Calculated properties

Within PBE, Fe₂MnPd₄Pt₅ (space group Pmm2, orthorhombic) is found to have a net magnetic moment μ of 1.07 μB per atom.
Within PBE, Co3Pd2Ni3 (space group Pm) (-2% biaxial strain in the (001) plane) is found to have a net magnetic moment μ of 1.01 μB per atom.
PbFe2O4 (space group Cc) was studied in PBE, where its net magnetic moment μ equals 0.00 μB per atom.
Within PBEsol, AuCeSb₂ (space group P4/nmm, tetragonal) is found to have a net magnetic moment μ of 0.12 μB per atom. Experiment gives it a saturation moment per atom of 0.4125 μB (single crystal, in a saturating field, along c, 1.5 K, vibrating sample magnetometry up to 30 T).